[r2SCAN+rVV10] Rh6Pt3Se16 (space group P2/m): bulk modulus B_0 = 72 GPa
[r2SCAN+D4] Fr5SbTe4 (space group P1): computed bandgap energy = 1.26 eV
[HSE06] VO2 (space group Pbca): computed minimum direct band gap = 2.15 eV
[r2SCAN] Ru7TaTi6 (space group R-3), (12-32) slab: work function = 3.77 eV
[r2SCAN] TiSc2N3 (space group P-3m1): heat of formation = -2.10 eV/atom
[an optimally tuned hybrid with spin-orbit coupling] ordered Mg0.5Zn0.5O (space group I41/amd): computed bandgap energy = 4.74 eV [lab value: Mg0.5Zn0.5O (alloy, P63mc): band gap 4.5 eV (film)]
[r2SCAN] CaMgZn2(NH2)3F5 (space group P1): E_ST (hole) = 1.85 eV, depth of the hole polaron level = 3.68 eV
[r2SCAN] Mg3Sc2Si3 (space group P63/mcm), (0001) slab: surface energy σ = 1.10 J/m2
[RPBE] InHg2Sr (space group Cmcm), (010) slab (remark: relaxed again to a volume 14% larger than its try's): CO adsorption energy (RPBE) = -0.28 eV
[r2SCAN] AlNbO4 (space group I41md), (100) surface: r2SCAN energy change on adsorption of H2 without dissociation = -0.25 eV
[a learned potential, on a structure that the potential relaxed and DFT didn't] CsHfTa2Mo6Si18N36 (space group P-6m2): MLIP-relaxed volume (no DFT relaxation) = 13.20 Å³/atom, energy of formation ΔE_f from a machine-learned interatomic potential at the geometry optimized with that potential rather than DFT = -1.056 eV/atom, ΔE_MLIP vs. competing phases (MLIP-relaxed, not DFT-relaxed) = 41 meV/atom
[r2SCAN+U] Mo2CuO7 (space group P-1): modulus of elasticity in shear = 25 GPa, E-modulus = 65 GPa
[r2SCAN+rVV10] SnBeAg2Te4 (space group I-42m): average volume per atom = 29.9 Å³/atom
[r2SCAN] TiKAs2 (space group P63/mmc): heat of formation = -0.67 eV/atom
[HSE06+D3] BaCs3SiAsS3 (space group P1): average volume per atom = 31.3 Å³/atom
[optB86b-vdW] BiTeSe4 (space group P2/m), (20-1) slab: work function = 4.92 eV
[r2SCAN+rVV10] In4GaAs5 (space group I-4m2), (001) surface: surface energy σ = 0.85 J/m2
[r2SCAN+rVV10] chalcopyrite GaAgTe2, (211) slab: surface energy σ = 0.50 J/m2
[r2SCANh] Zr15Hf5O37S (space group P1): heat of formation = -3.61 eV/atom
[r2SCAN] TaTiBa2O6 (space group Fm-3m): average volume per atom = 13.3 Å³/atom
[r2SCAN] TaTiC2 (space group R-3m), neutral C vacancy defect: formation energy of a vacancy of the most electronegative species = 0.73 eV, change in net spin moment caused by a single vacancy = 0.00 μ_B
[r2SCAN] ZrPtBa3Se3S3 (space group Cc): average volume per atom = 28.2 Å³/atom
[r2SCAN+U] Bi4Lu2Pb2O11 (space group Cm): bulk modulus B_0 = 67 GPa
[an estimate of Ce³⁺'s light (PBEsol ΔSCF and a learned potential's force constants, scaled to measurement)] CaAl2S4 (space group Fddd): estimated photon energy of 5d → 4f emission from trivalent cerium = 2.85 eV